Simulation summary

Crystal	Symmetry	measured	Functional	Remark	Result
yellow-phase CsSnI3	Pnma	-	HSE06+D3	-	calculated E_g^dir 2.71 eV; calculated band gap in the presence of spin-orbit coupling 2.47 eV; calculated density 5.04 g/cm^3; energy relative to the most stable decomposition products -19 meV atom⁻¹
monoclinic Sm2GeO2(BO3)2	C2/c	-	hybrid DFT (HSE06)	4f levels left out	calculated E_g^dir 6.13 eV
monoclinic YSb3O9	P2_1/m	-	hybrid DFT (HSE06)	-	calculated E_g^dir 3.41 eV
Ca3TeO6	P21/c	-	HSE06+D3	-	calculated E_g^dir 6.11 eV; calculated band gap in the presence of spin-orbit coupling 5.80 eV; calculated density 4.54 g/cm^3; energy relative to the most stable decomposition products -76 meV atom⁻¹
SrCu2SiS4	P3121	band gap = 3.04 eV (powder, 295 K, diffuse reflectance); SrCu2SiS4 (phase not stated): density = 3.825 g/cm³ (X-ray density, trigonal)	hybrid DFT (HSE06)	-	calculated E_g^dir 3.34 eV; calculated band gap in the presence of spin-orbit coupling 3.29 eV; calculated density 3.80 g/cm^3; energy relative to the most stable decomposition products -47 meV atom⁻¹
monoclinic Ca3Ga2P4	C2/c	-	hybrid DFT (HSE06)	-	calculated E_g^dir 1.76 eV
monoclinic Ga2AlAsTe3	Cm	-	hybrid DFT (HSE06)	-	calculated E_g^dir 0.75 eV
triclinic Sr3Mg8Cr(PO4)8	P-1	-	PBE0	-	calculated E_g^dir 4.52 eV; calculated density 3.01 g/cm^3; energy relative to the most stable decomposition products 21 meV atom⁻¹
monoclinic GeIr2O6	C2/m	-	hybrid DFT (HSE06)	-	calculated E_g^dir 0.98 eV
rhombohedral Mg8Mn3O11	R-3m	-	r2SCAN+U	-	calculated E_g^dir 3.27 eV
monoclinic In5P3Te3	Cm	-	hybrid DFT (HSE06)	-	calculated E_g^dir 1.03 eV; calculated band gap in the presence of spin-orbit coupling 0.92 eV
triclinic MgMn4O8	P-1	-	hybrid DFT (HSE06)	-	calculated E_g^dir 2.78 eV; calculated density 4.30 g/cm^3; energy relative to the most stable decomposition products 37 meV atom⁻¹
triclinic BiZrO4	P-1	-	hybrid DFT (HSE06)	-	calculated E_g^dir 2.26 eV
trigonal YCuTe2	P3m1	YCuTe2 (low-temperature trigonal, P-3m1): band gap = 0.6 eV (ceramic)	hybrid DFT (HSE06)	-	calculated E_g^dir 2.10 eV; calculated band gap in the presence of spin-orbit coupling 0.87 eV
cubic CoAsS	P2_13	CoAsS (cobaltite, Pca21): band gap = 0.75 eV (298 K)	hybrid DFT (HSE06)	-	calculated E_g^dir 2.09 eV; calculated band gap in the presence of spin-orbit coupling 1.72 eV
trigonal Mg2In2Te5	P-3m1	-	r2SCANh	-	calculated E_g^dir 1.31 eV; calculated band gap in the presence of spin-orbit coupling 1.06 eV; calculated density 5.11 g/cm^3; energy relative to the most stable decomposition products 33 meV atom⁻¹
trigonal TaVI6	P-31m	-	hybrid DFT (HSE06)	-	calculated E_g^dir 0.89 eV; calculated band gap in the presence of spin-orbit coupling 0.83 eV
double perovskite Sr2GdRuO6	-	-	hybrid DFT (HSE06)	-	calculated E_g^dir 2.36 eV; calculated band gap in the presence of spin-orbit coupling 2.35 eV
monoclinic KLaSiSe4	P2_1	-	hybrid DFT (HSE06)	-	calculated E_g^dir 3.22 eV; calculated band gap in the presence of spin-orbit coupling 3.03 eV
triclinic (NH3OH)2C4O4N10·H2O	P-1	-	hybrid DFT (HSE06)	-	calculated E_g^dir 2.60 eV
orthorhombic Rb2CuTaS4	Fddd	-	hybrid DFT (HSE06)	-	calculated E_g^dir 3.59 eV; calculated band gap in the presence of spin-orbit coupling 3.39 eV
olivine-type Cd2GeO4	-	band gap = 3.15 eV (powder, photoelectrolysis spectra)	hybrid DFT (HSE06)	-	calculated E_g^dir 2.80 eV; calculated band gap in the presence of spin-orbit coupling 2.79 eV
rhombohedral SmGaTe2	R-3m	-	hybrid DFT (HSE06)	4f levels left out	calculated E_g^dir 1.43 eV; calculated band gap in the presence of spin-orbit coupling 0.27 eV
hübnerite (MnWO4)	-	-	hybrid DFT (HSE06)	-	calculated E_g^dir 3.26 eV